DFT-PBEsol run on KN3 (#166), sheared by +6.75% between the [1-100] and [11-20] axes (remark: without LO-TO splitting) finished: ω_max(Γ) = 2134 cm-1 [expt.: unstrained KN3 (I4/mcm): highest zone-centre phonon = 2002 cm⁻¹ (infrared)]
DFT-HSE06 run on Sc4Au3Tl (#166), at 3 GPa (remark: without LO-TO splitting) finished: ω_max(Γ) = 222 cm-1
DFT-r2SCAN run on Ni3Ag2Bi (#187) (remark: without LO-TO splitting) finished: ω_max(Γ) = 246 cm-1
r2SCAN+D3(BJ)-ATM run on CaV2PdO8 (P-3), on the lattice of BaV2PdO8 (remark: without LO-TO splitting) finished: ω_max(Γ) = 937 cm-1